{"compound": "Zn2CaP2", "space_group": "P-3m1", "method": "DFT-PBEsol", "V/N [Å3/atom]": 18.4, "expt.": "volume = 19.31 Å³/atom (diffraction)"}
{"compound": "A15 SnV3", "method": "DFT-PBEsol", "νH": 0.469}
{"compound": "MgSb2", "space_group": "I4/mcm", "method": "DFT-PBE", "DOS near EF (about ±0.2 eV) [states/eV per atom]": 0.437}
{"compound": "defect chalcopyrite zinc gallium telluride", "space_group": "I-4", "method": "DFT-r2SCAN", "electron effective mass [m0]": 0.35}
{"compound": "YCaGeH", "space_group": "P-6m2", "method": "PET-OMAD-S (machine-learned potential)", "ΔEf [eV/atom]": -0.53}
{"compound": "InYN2", "space_group": "P3m1", "method": "DFT-PBEsol", "calculated smallest valence-to-conduction band gap at the same k-point [eV]": 0.741}
{"compound": "potassium fluoride", "space_group": "Fm-3m", "system": "(001) plane strained biaxially by +2%, remaining dimensions unchanged", "method": "PBEsol+D3", "calculated bandgap [eV]": 6.04, "expt.": "unstrained KF (NaCl structure, Fm-3m): band gap = 11.0 eV (approximate value)"}
{"compound": "KCsF2", "space_group": "P4/mmm", "method": "PET-OMAD-S (machine-learned potential)", "remark": "doubtful: the cell and its end members may not have kept one structure", "mixing enthalpy with respect to Fm-3m CsF and Fm-3m KF [meV atom⁻¹]": 48.17}
{"compound": "hexagonal lanthanum tribromide", "method": "RPBE", "V/N [Å3/atom]": 34.1, "expt.": "volume = 30.98 Å³/atom (diffraction)"}
{"compound": "Ir2N", "space_group": "Fm-3m", "method": "DFT-r2SCAN", "calculated bandgap [eV]": 0.00}
{"compound": "AlTi2N", "space_group": "P6_3/mmc", "system": "biaxially strained by +2.4% in the (0001) plane", "method": "DFT-r2SCAN", "V/N [Å3/atom]": 13.5}
{"compound": "B1 rubidium fluoride", "method": "DFT-PBEsol", "bulk modulus B [GPa]": 30, "expt.": "bulk modulus = 27.7 GPa (295 K, average of room-temperature measurements in Landolt-Börnstein)"}